Simulation summary

When ZrNbAl$_{6}$ in C2/m, no. 12 is calculated with DFT-r2SCAN, the V/N is 16.6 Å³ per atom.
We ran DFT-r2SCAN on Fe$_{4}$SiGe$_{3}$ in Im$\bar{3}$m, no. 229 and found that its V/N is 11.3 Å³ per atom.
When Sn$_{5}$Ge$_{2}$Si$_{3}$ in R3m, no. 160 is calculated with PET-MAD-S 1.6 (machine-learned potential), the V/N is 28.0 Å³ per atom.
We ran DFT-r2SCAN on Fe$_{7}$Al$_{2}$ in P$\bar{3}$m1, no. 164 and found that its V/N is 12.0 Å³ per atom.
We ran HSE12 on Mg$_{2}$CdO$_{3}$ in P$\bar{3}$m1, no. 164 (pressure: 6 GPa) and found that its V/N is 10.1 Å³ per atom.
We ran r2SCAN+D3(BJ)+SOC on HgCd$_{3}$O$_{4}$ in Pmmm, no. 47 (uniaxially strained by +1.5% along [010]) and found that its V/N is 13.3 Å³ per atom.
When Cd3SeSTe in C2221, no. 20 is calculated with SevenNet-l3i5+D3(BJ) (machine-learned potential), the V/N is 29.3 Å³ per atom.
When Sn$_{3}$PbSi$_{2}$ in Imm2, no. 44 ((100) in-plane biaxial strain of +1.2%) is calculated with DFT-HSE06, the V/N is 31.0 Å³ per atom.
When Co$_{4}$ZrTaSi$_{4}$ in Cmmm, no. 65 ((001) in-plane biaxial strain of -0.8%) is calculated with r2SCAN+SOC, the V/N is 12.7 Å³ per atom.
When TaNbV$_{3}$ in Cm, no. 8 is calculated with DFT-r2SCAN, the V/N is 15.3 Å³ per atom.
We ran MS-B86bl on Ag$_{4}$AuSn in C2, no. 5 and found that its V/N is 18.0 Å³ per atom.
When NaCuC$_{2}$ in P4/mmm, no. 123 is calculated with DFT-r2SCAN, the V/N is 17.0 Å³ per atom.
We ran DFT-r2SCAN on Mg2Sc6N in Fm-3m and found that its V/N is 21.2 Å³ per atom.
When NaLaBi$_{2}$O$_{6}$ in R3, no. 146 is calculated with DFT-r2SCAN, the V/N is 15.4 Å³ per atom.
We ran DFT-r2SCAN on Hf$_{4}$CoZn in P4/mmm, no. 123 and found that its V/N is 18.4 Å³ per atom.
We ran DFT-r2SCAN on Hf$_{4}$Al$_{2}$Si$_{3}$Ge in Cm, no. 8 and found that its V/N is 16.8 Å³ per atom.
When Ga$_{6}$AlP$_{3}$Sb$_{4}$ in R3m, no. 160 is calculated with PET-OMAD-S (machine-learned potential), the V/N is 24.8 Å³ per atom.
When TeAsI in P3m1, no. 156 is calculated with r2SCAN+D3(BJ), the V/N is 31.9 Å³ per atom.
We ran DFT-PBEsol on Ta$_{3}$Mn$_{3}$Ir$_{3}$Al$_{2}$Tl in Imm2, no. 44 and found that its V/N is 14.4 Å³ per atom.
We ran DFT-PBEsol on Zn$_{2}$Si in Fm$\bar{3}$m, no. 225 ((001) in-plane biaxial strain of -1%) and found that its V/N is 16.2 Å³ per atom.
We ran OFR2 on ScNiZn4 in P-6m2 and found that its V/N is 14.6 Å³ per atom.
We ran optB86b-vdW on CaIrPtSi2 in I-4m2 and found that its V/N is 16.8 Å³ per atom.
As measured, unstrained Bi4O7 (P-1) has a volume of 15.47 Å³/atom (diffraction). We ran DFT-PBEsol on Bi$_{4}$O$_{7}$ in P$\bar{1}$, no. 2 ((001) in-plane biaxial strain of +1%) and found that its V/N is 15.6 Å³ per atom.
We ran DFT (LDA) on Y$_{2}$BiO$_{2}$ in I4/mmm, no. 139 and found that its V/N is 18.9 Å³ per atom.
We ran DFT-HSE06 on Ca$_{2}$Ag$_{8}$ZnHg in P$\bar{6}$m2, no. 187 and found that its V/N is 21.5 Å³ per atom.
When AgGaCl$_{3}$Br in P1, no. 1 (uniaxially strained by +2% along [100]) is calculated with DFT-PBEsol, the V/N is 29.8 Å³ per atom.
We ran DFT-PBEsol on Hf$_{4}$CuZnN$_{2}$ in P$\bar{6}$m2, no. 187 and found that its V/N is 14.9 Å³ per atom.
We ran DFT-r2SCAN on Mg2STe in R3m (+1.5% biaxial strain in the (0001) plane) and found that its V/N is 28.3 Å³ per atom.
When Ca2NI in P63/mmc (+2% biaxial strain in the (10-10) plane) is calculated with CHGNet 0.3.0 (machine-learned potential), the V/N is 24.0 Å³ per atom.
When In6N2P2SbAs in P1 is calculated with MACE-MPA-0 (machine-learned potential), the V/N is 23.9 Å³ per atom.
We ran DFT (LDA) on KRbCdSnCl$_{6}$ in R3, no. 146 and found that its V/N is 28.0 Å³ per atom.
When CrMo$_{3}$Ru$_{2}$ in R$\bar{3}$m, no. 166 ((11$\bar{2}$0) in-plane biaxial strain of -1.2%) is calculated with HISS, the V/N is 14.0 Å³ per atom.